DFT results

Tl2Hg3S4 (space group C2/c) was studied in HSEsol, where its calculated band gap equals 2.25 eV. Experimentally, Tl2Hg3S4 (C2/c) has an optical gap of 2.05 eV (at an unstated temperature).

EuMg<sub>2</sub>Sb<sub>2</sub> (space group P-3m1, no. 164) was studied in r²SCAN0, where its calculated band gap equals 2.02 eV.